[DFT (r2SCAN)] La2Co2Te in P63/mmc, (0001) surface: work function = 4.84 eV
[DFT (r2SCAN)] Na2Ag4In3 in P-3m1: ρ_calc = 7.39 g/cm3, signed distance to the hull of all other phases (positive above) = 73 meV atom⁻¹, cohesive energy E_c = 2.39 eV atom⁻¹, density of states at the Fermi level = 0.29 per eV per atom
[DFT (r2SCAN)] GaBe2Ti2 in P4/mbm, no. 127, (210) face: surface energy per unit area = 2.39 J/m^2
[DFT (r2SCAN)] In2SrO4 in Fd-3m, no. 227: volume = 15.2 Å3/atom; vs observed: In2SrO4 (Pnma): volume 13.10 Å³/atom (diffraction)
[the study of a molecule's splitting in DFT (r2SCAN, on a path from the gas that only a learned potential relaxed)] Hf4N3 in R3m, (10-11) surface (remark: on the first side of (10−11)): H2O dissociation barrier starting from the gas-phase molecule at the r2SCAN level = 0.00 eV
[DFT (r2SCAN)] rhombohedral AlBiO3: E_b (hydrogenic acceptor) = 26.1 meV, acceptor Bohr radius = 5.5 Å, hydrogenic donor binding energy = 2.8 meV, donor Bohr radius = 52.5 Å, ε_static (point-charge screening) = 50.1
[the study of a defect (r2SCAN+rVV10, against HSE06's band edges)] 1T-ZrS2 in P-3m1, Fe on Zr's site: E_form (mid-gap Fermi level, growth conditions favoring the defect) = 1.43 eV
[DFT (r2SCAN)] Ni9NdCe2 in R-3m, no. 166: volume = 14.3 Å3/atom
[r2SCAN+rVV10] BaMn2O4 in Pbcm: bulk modulus K = 96 GPa
[r2SCAN+rVV10] Hf2O in P-31m: volume = 15.1 Å3/atom
[the study of doping limits (r2SCAN, against HSE06's band edges)] CdSrK2Sb2 in Pmc21, no. 26: n-type pinning energy below the CBM = -0.31 eV, p-type doping limit above the VBM = -0.04 eV
[DFT (r2SCAN)] Ag3MgY4 in Pmmm, no. 47: mean formation energy of a set of vacancies = 1.22 eV
[r2SCAN+rVV10] ZnBa3ON2 in P4/mmm, no. 123: calculated energy gap = 0.59 eV
[G0W0 with the Bethe-Salpeter equation (from r2SCAN)] double perovskite WMgBa2O6: calculated optical energy gap from BSE on top of G0W0 = 3.83 eV, lowest direct excitonic transition energy from G₀W₀ and the Bethe–Salpeter equation = 3.89 eV, calculated binding energy of the exciton associated with the optical gap = 1.04 eV
[DFT (r2SCAN)] half-Heusler SnAuMg, (331) face: surface energy per unit area = 0.90 J/m^2
[hybrid DFT (HSE06)] CuMnO2 in C2/m: calculated energy gap = 2.07 eV
[r2SCAN+rVV10] NaTlBi in Pnma: formation energy per atom = -0.22 eV atom⁻¹
[DFT (r2SCAN)] GaNi4La2Si3 in P-4m2, no. 115: mean formation energy of a set of vacancies = 1.54 eV
[the study of a defect in HSE06 (with r2SCAN+rVV10's lattice and size correction)] Bi4As2Se3 in P-3m1, no. 164, tin-on-bismuth substitution: donor level below the CBM (HSE06) = 0.16 eV, HSE06 acceptor ionisation energy of the defect, measured from the top of the valence band = 0.48 eV, HSE06 ionization energy of the deepest defect level, measured from the nearer band edge = 0.16 eV
[DFT (r2SCAN)] ordered GeSe0.5S0.5 in P21/m, no. 11: magnetization M = 0.00 μB/atom
[DFT (r2SCAN)] Zr3Hf2N4 in P-3m1, no. 164, (10-13) face: surface energy per unit area = 1.63 J/m^2
[DFT (r2SCAN)] Ru3V2Si in P-3m1, no. 164: calculated energy gap = 0.00 eV
[hybrid DFT (HSE06)] AlPO4 in P21: calculated energy gap = 7.54 eV; vs observed: AlPO4 (phase not stated): optical gap 8.1 eV
[DFT (r2SCAN)] ErPdTl in P-62m (remark: 4f levels left out): calculated energy gap = 0.00 eV